DFT results

Crystal, Space group, Case, Functional, Remark, Result, measured
trigonal Ga₂Cu₉Au, P3m1, +1.6% (0001) biaxial strain, PBE, -, length of lattice vector a 2.773 angstrom; unit-cell edge length c 24.74 angstrom; ρ 9.157 g/cm3; average nearest-neighbour interatomic distance 2.585 angstrom; shortest center-to-vertex distance in the Au coordination polyhedron 2.773 angstrom; longest Au bond length in the first coordination shell 2.782 angstrom, -
tetragonal SnIn₅AgCu, P4mm, at p = 0.5 GPa, r²SCAN, -, length of lattice vector a 3.181 angstrom; unit-cell edge length c 17.82 angstrom; ρ 7.958 g/cm3; average nearest-neighbour interatomic distance 2.987 angstrom; shortest center-to-vertex distance in the Cu coordination polyhedron 2.818 angstrom; longest Cu bond length in the first coordination shell 2.819 angstrom, -
tetragonal FeO, I4̄m2, at p = 3 GPa, LDA, doubtful, length of lattice vector a 3.079 angstrom; unit-cell edge length c 4.195 angstrom; ρ 6.000 g/cm3; average nearest-neighbour interatomic distance 1.863 angstrom; shortest center-to-vertex distance in the Fe coordination polyhedron 1.863 angstrom; longest Fe bond length in the first coordination shell 1.863 angstrom, "FeO (cubic, Fm-3m) at ambient pressure: density = 5700 kg/m³ (298 K)"
Ni20B6Sn3, Fm-3m, +1.5% uniaxial strain along [111], r²SCAN, -, length of lattice vector a 10.61 angstrom; ρ 8.884 g/cm3; average nearest-neighbour interatomic distance 2.136 angstrom; shortest center-to-vertex distance in the Ni coordination polyhedron 2.066 angstrom; longest Ni bond length in the first coordination shell 2.138 angstrom; average lateral strain -0.469 %, unstrained Ni20B6Sn3 (Fm-3m): a = 10.598 Å (diffraction)
hexagonal V₂LaSr₃O₉, P6₃/mmc, -, PBE+U, -, length of lattice vector a 5.755 angstrom; unit-cell edge length c 15.45 angstrom, -
tetragonal Ta₂ScLaO₈, I4̄, -, PBE, -, length of lattice vector a 5.257 angstrom; unit-cell edge length c 11.11 angstrom; ρ 7.290 g/cm3; average nearest-neighbour interatomic distance 1.973 angstrom, -
GeAs2S2Te2, Imm2, -, r²SCAN, -, length of lattice vector a 5.427 angstrom; b 5.726 angstrom; unit-cell edge length c 11.38 angstrom; ρ 5.089 g/cm3; average nearest-neighbour interatomic distance 2.423 angstrom; shortest center-to-vertex distance in the Ge coordination polyhedron 2.226 angstrom, -
tetragonal Sn₄Ag₂HfCa, P4/mmm, -1.5% axial strain in the [110] direction, PBEsol, -, length of lattice vector a 4.507 angstrom; unit-cell edge length c 8.583 angstrom; ρ 8.660 g/cm3; average nearest-neighbour interatomic distance 3.072 angstrom; shortest center-to-vertex distance in the Ag coordination polyhedron 3.043 angstrom; longest Ag bond length in the first coordination shell 3.216 angstrom, -
orthorhombic Ni₃GeSi, Cmcm, -, PBEsol, -, length of lattice vector a 3.248 angstrom; b 10.94 angstrom; unit-cell edge length c 6.848 angstrom; ρ 7.556 g/cm3; average nearest-neighbour interatomic distance 2.320 angstrom; shortest center-to-vertex distance in the Ni coordination polyhedron 2.295 angstrom, -
orthorhombic NiVNb, Amm2, -, PBE, -, length of lattice vector a 8.110 angstrom; b 4.911 angstrom; unit-cell edge length c 8.498 angstrom, -
trigonal ordered InSb₀.₂₅As₀.₇₅, P3m1, -, PBEsol, -, length of lattice vector a 4.374 angstrom; unit-cell edge length c 14.39 angstrom; ρ 5.613 g/cm3; average nearest-neighbour interatomic distance 2.661 angstrom; shortest center-to-vertex distance in the Sb coordination polyhedron 2.755 angstrom; longest Sb bond length in the first coordination shell 2.825 angstrom, -
monoclinic SnTi₂Pb₃O₉, Pm, +1.5% (001) biaxial strain, r²SCAN, -, length of lattice vector a 5.827 angstrom; b 4.033 angstrom; unit-cell edge length c 8.849 angstrom; ρ 8.137 g/cm3; average nearest-neighbour interatomic distance 2.033 angstrom; shortest center-to-vertex distance in the Ti coordination polyhedron 1.780 angstrom, -
ZrTa2TiSi4, Pmm2, +1.5% uniaxial strain along [010], PBE, -, length of lattice vector a 3.598 angstrom; b 7.744 angstrom; unit-cell edge length c 4.672 angstrom; ρ 7.822 g/cm3; average nearest-neighbour interatomic distance 2.646 angstrom; shortest center-to-vertex distance in the Zr coordination polyhedron 2.690 angstrom, -
tetragonal TlNi₂Eu₂, P4/mbm, -, PBE+U, -, length of lattice vector a 7.412 angstrom; unit-cell edge length c 4.230 angstrom, -
CdTeMoO₆, -, atomically thin sheet, r²SCAN, -, length of lattice vector a 5.278 angstrom; average nearest-neighbour interatomic distance 1.864 angstrom; thickness between the outermost atoms 7.825 angstrom, -
orthorhombic Fe₂PrTbSi₄, Immm, -, PBE, -, length of lattice vector a 4.097 angstrom; b 8.638 angstrom; unit-cell edge length c 15.68 angstrom, -
orthorhombic Ni₈Tb₃B₆, Fmmm, -, PBE, -, length of lattice vector a 5.037 angstrom; b 8.646 angstrom; unit-cell edge length c 17.52 angstrom, -
orthorhombic Ti₃NbSi₂Ge₂, Pmmm, +0.75% axial strain in the [001] direction, PBE, -, length of lattice vector a 3.626 angstrom; b 4.588 angstrom; unit-cell edge length c 7.590 angstrom; ρ 5.760 g/cm3; average nearest-neighbour interatomic distance 2.617 angstrom; shortest center-to-vertex distance in the Ge coordination polyhedron 2.619 angstrom, -
monoclinic Ge₅C₇, Cm, -1.5% (010) biaxial strain, r²SCAN, -, length of lattice vector a 13.27 angstrom; b 2.875 angstrom; unit-cell edge length c 7.696 angstrom; ρ 5.145 g/cm3; average nearest-neighbour interatomic distance 1.747 angstrom; shortest center-to-vertex distance in the C coordination polyhedron 1.338 angstrom, -
monoclinic ordered ZrI₁.₅Br₁.₅, Pm, -, PBE+D3(BJ), -, length of lattice vector a 6.829 angstrom; b 6.340 angstrom; unit-cell edge length c 7.077 angstrom; ρ 4.925 g/cm3; average nearest-neighbour interatomic distance 2.772 angstrom; lattice parameter β (conventional cell) 117.9 degrees, -
trigonal GeSi₄C, P3m1, -, PBEsol, -, length of lattice vector a 3.611 angstrom; unit-cell edge length c 9.055 angstrom; ρ 3.199 g/cm3; average nearest-neighbour interatomic distance 2.135 angstrom; shortest center-to-vertex distance in the Si coordination polyhedron 1.903 angstrom; longest Si bond length in the first coordination shell 2.377 angstrom, -
tetragonal HgTi₂C₂, P4mm, +1.5% axial strain in the [110] direction, PBE, -, length of lattice vector a 4.035 angstrom; unit-cell edge length c 5.329 angstrom; ρ 6.131 g/cm3; average nearest-neighbour interatomic distance 2.115 angstrom; shortest center-to-vertex distance in the Hg coordination polyhedron 2.235 angstrom; longest Hg bond length in the first coordination shell 2.235 angstrom, -
trigonal ordered CdS₀.₅Se₀.₅, P3m1, -, PBEsol, -, length of lattice vector a 4.216 angstrom; unit-cell edge length c 6.883 angstrom; ρ 5.265 g/cm3; average nearest-neighbour interatomic distance 2.555 angstrom; shortest center-to-vertex distance in the Se coordination polyhedron 2.613 angstrom; longest Se bond length in the first coordination shell 2.642 angstrom, -
cubic Co₄WNb, F4̄3m, -, PBEsol, -, length of lattice vector a 6.587 angstrom; ρ 11.91 g/cm3; average nearest-neighbour interatomic distance 2.459 angstrom; shortest center-to-vertex distance in the Co coordination polyhedron 2.323 angstrom; longest Co bond length in the first coordination shell 2.335 angstrom, -